orthorhombic Li2Na2HfTe4 (space group #21) by DFT (LDA) -> formation energy -0.64 eV per atom
CuAu-ordered CuInS2 (space group P-4m2) by PET-OMat-S (machine-learned potential) -> formation energy -0.50 eV per atom [experimental value: CuInS2 (I-42d): formation enthalpy = -222 kJ/mol (give or take 0.034, from 902 to 1,110 K, by Knudsen-cell mass spectrometry)]
tetragonal Ga2AsSb (space group #129) by DFT-r2SCAN -> formation energy 0.05 eV per atom
Cs4AgAuPAs (space group Cm) by PET-MAD-S 1.6 (machine-learned potential) -> formation energy -0.53 eV per atom
triclinic LiOsCl6 (space group #2) by optPBE-vdW (remark: doubtful: it includes the strain energy of another functional's geometry) -> formation energy -0.95 eV per atom
MgGa2S4 (space group P-42m) by PBEsol+D3(BJ)-ATM -> formation energy -1.00 eV per atom
AgHgPSe4 (space group Pc) by PET-OMAD-S+D3(BJ) (machine-learned potential) -> formation energy -0.09 eV per atom
CoPbF6 (space group R-3) by DFT (LDA) (remark: doubtful: it includes the strain energy of another functional's geometry) -> formation energy -2.03 eV per atom
tetragonal Ta2WNb2 (space group #107) by r2SCAN+SOC -> formation energy -0.02 eV per atom
rhombohedral Cd2Sn2S3Se (space group #160) by DFT-HSE06 -> formation energy -0.49 eV per atom
tetragonal CaHgZn2Te4 (space group #82) by PET-OMat-S (machine-learned potential) -> formation energy -0.60 eV per atom
trigonal LaMn2O6 (space group #162) by DFT-PBEsol -> formation energy -2.22 eV per atom
orthorhombic CaPdZn (space group #74) by r2SCAN+rVV10+SOC -> formation energy -0.59 eV per atom
cubic CoSnSi (space group #216) by DFT-PBEsol -> formation energy -0.18 eV per atom
SrHN (space group I4mm) by RPA@r2SCAN -> formation energy -0.73 eV per atom
Mg3Au4Zn (space group P4/mmm) by PET-MAD-S 1.6 (machine-learned potential) -> formation energy -0.51 eV per atom